First-principles data

* rock-salt AgCl in Fm-3m: HSE calculated band gap 2.40 eV [experimental value: band gap = 3.2 eV (298 K)]
* MgSiN2 in R3m: GW (G₀W₀@PBE) calculated band gap 3.13 eV [experimental value: MgSiN2 (wurtzite-type superstructure, orthorhombic, Pna21): band gap = 5.6 eV (powder, X-ray absorption and emission spectroscopy)]
* WGe3O8 in C2: GGA-PBEsol calculated band gap 0.69 eV
* K3Cd2Cl7 in I4/mmm, on the lattice of K3Mn2Cl7: HSE calculated band gap 3.94 eV
* ZrTiTe4, sheet: LDA calculated band gap 0.00 eV
* K6CSe in R-3m: AM05 calculated band gap 0.00 eV
* In2Ga2SSe3 in P3m1, +1.5% uniaxial strain along [1-100], other dimensions held: HSE06@PBE calculated band gap 0.88 eV
* SnZnSSe, 2D slab, +2% uniaxial strain in its plane, at right angles to a shortest lattice vector: HSE calculated band gap 0.76 eV
* MgZn4O5 in R3m, +1% biaxial strain in the (0001) plane: LDA calculated band gap 0.87 eV [experimental value: Zn0.8Mg0.2O (alloy, wurtzite, P63mc): optical gap = 3.75 eV (film, 300 K, nominal composition, Mg fraction 0.1725 by EDX, Tauc plot of absorption)]
* Pb2TiNbO6 in P4/mmm, -1.5% uniaxial strain along [110]: GGA-PBEsol calculated band gap 0.00 eV
* GaAlAs2 in Cm, -1.5% uniaxial strain along [100]: HSE06@PBE calculated band gap 1.70 eV
* CdMnCl4, sheet, +2% uniaxial strain in its plane, at right angles to a shortest lattice vector: r²SCAN calculated band gap 2.96 eV
* HgZnSSe in R3m: HSE06@PBE calculated band gap 1.21 eV
* Ba2BiTaS6 in Fm-3m: HSE06@PBE calculated band gap 2.08 eV
* In3GaSe2S2 in P3m1, +3% biaxial strain in the (0001) plane: r²SCAN+D3(BJ) calculated band gap 0.47 eV
* CaIn2AsP in P63mc: LAK calculated band gap 0.81 eV
* Ge2SbGaTe5 in P3m1, -3% biaxial strain in the (0001) plane: rev-vdW-DF2 calculated band gap 0.00 eV
* K4GaTaCl12 in R-3m: HSE calculated band gap 2.59 eV
* Pb2Si4CGe5 in P3m1, at 3 GPa: r²SCAN calculated band gap 0.00 eV
* InGaAl2N4 in P3m1, +2% biaxial strain in the (11-20) plane, other dimensions held: HSE06@PBE calculated band gap 1.86 eV
* Ga2Al3NP4 in Cm, -1.5% biaxial strain in the (100) plane: HSE06@PBE calculated band gap 1.77 eV
* tolbachite (CuCl2) in C2/m, +1.5% shear strain between [100] and [010]: GGA-PBEsol (remark: doubtful: so small a gap may close between the k-points) calculated band gap 0.03 eV
* ScH3O3 in P63/m: TASK calculated band gap 5.62 eV
* Mg2TiGeO6 in R3, -1.6% biaxial strain in the (10-10) plane: GGA-PBE calculated band gap 3.21 eV